{"formula": "wurtzite zinc monoxide", "sg": "P6_3mc", "case": "(10-10) facet, 8.5 Å thick layer", "measured": "ionisation energy 7.82 eV ((10-10) face)", "xc": "r2SCAN", "ionization potential [eV]": 5.87}
{"formula": "SbVO4", "sg": "I-4m2", "case": "(100) facet, 3.9 Å thick layer", "xc": "LDA+U", "ionization potential [eV]": 6.86}
{"formula": "ScAlO3 (scandium orthoaluminate)", "sg": "R3c", "case": "(11-20) facet, 10.2 Å thick layer", "xc": "PBE", "ionization potential [eV]": 6.65}
{"formula": "SiO2 (silicon(IV) oxide)", "case": "film with its surfaces parallel to the (110) planes, ~9 Å thick", "xc": "PBEsol", "ionization potential [eV]": 7.76}
{"formula": "Li3LaBi2", "case": "film with its surfaces parallel to the (10-10) planes, thickness of about 12 Å, with substitution of the outermost Li by Ag", "xc": "PBEsol", "ionization potential [eV]": 4.51}
{"formula": "Ga5NP3As", "sg": "Imm2", "case": "(100) facet, 7.5 Å thick layer", "xc": "r²SCAN0", "ionization potential [eV]": 5.90}
{"formula": "Hg3S2Te", "sg": "P3m1", "case": "(11-20) surface, 6.6 Å film", "xc": "PBEsol", "ionization potential [eV]": 5.34}
{"formula": "Ge2SSe", "sg": "Pmc2_1", "case": "atomically thin sheet, 3 layers thick", "measured": "Ge2SSe (alloy, Pnma): ionisation energy 5.6 eV (XPS)", "xc": "LDA", "remark": "doubtful", "ionization potential [eV]": 4.98}
{"formula": "Ga2NP", "sg": "P3m1", "case": "(11-20) surface, 7.1 Å film", "xc": "PBE", "ionization potential [eV]": 5.35}
{"formula": "TiPtGe2", "sg": "Pmn2_1", "case": "(100) facet, 3.7 Å thick layer", "xc": "PBE", "ionization potential [eV]": 4.19}
{"formula": "zinc blende boron monophosphide", "sg": "F-43m", "case": "(110) facet, 8.0 Å thick layer", "xc": "HSE06@PBE", "ionization potential [eV]": 6.12}
{"formula": "MgPbO2", "sg": "P4mm", "case": "sheet, 4 layers", "xc": "LDA", "ionization potential [eV]": 4.57}
{"formula": "InGaAl2N4", "sg": "Cm", "case": "(010) surface, 4.8 Å film", "xc": "PBE0@PBE", "ionization potential [eV]": 6.48}
{"formula": "ZrSiC2", "sg": "R3m", "case": "(11-20) surface, 6.6 Å film", "xc": "r2SCAN", "ionization potential [eV]": 3.61}
{"formula": "GaAl3Sb4", "sg": "R3m", "case": "(11-20) surface, 10.9 Å film", "xc": "HSE06", "ionization potential [eV]": 5.17}
{"formula": "MgO (magnesium monoxide)", "sg": "P4_2/mnm", "case": "(100) facet, 5.6 Å thick layer", "measured": "MgO (rock-salt, Fm-3m): ionisation energy 6.7 eV ((100) face)", "xc": "r²SCAN+D4", "ionization potential [eV]": 6.05}
{"formula": "Cd2HgS2Se", "sg": "P3m1", "case": "(11-20) facet, 6.4 Å thick layer", "xc": "HSE06@PBE", "ionization potential [eV]": 6.34}
{"formula": "SrAl2Si2", "sg": "P-3m1", "case": "(11-20) surface, 6.3 Å film", "xc": "r2SCAN", "ionization potential [eV]": 3.82}
{"formula": "TlBiCl4", "sg": "Cmmm", "case": "(010) facet, 20.2 Å thick layer", "xc": "LDA", "ionization potential [eV]": 6.64}
{"formula": "CdGeBr6", "sg": "R3", "case": "atomically thin sheet, thickness 1 layer", "xc": "HSE06@PBE", "ionization potential [eV]": 7.75}
{"formula": "ScGaO3", "sg": "C2/m", "case": "(100) facet, 18.8 Å thick layer", "xc": "PBEsol", "ionization potential [eV]": 6.48}
{"formula": "zinc-blende GaP", "sg": "F-43m", "case": "(110) surface, 5.8 Å film", "measured": "ionisation energy 6.01 eV ((110) face)", "xc": "PBE+D3", "ionization potential [eV]": 5.27}
{"formula": "InGaN2", "sg": "P3m1", "case": "(11-20) facet, 8.5 Å thick layer", "xc": "PBE", "ionization potential [eV]": 5.37}
{"formula": "CaTlScN2", "sg": "R3m", "case": "(11-20) surface, 5.1 Å film", "xc": "PBE", "ionization potential [eV]": 3.67}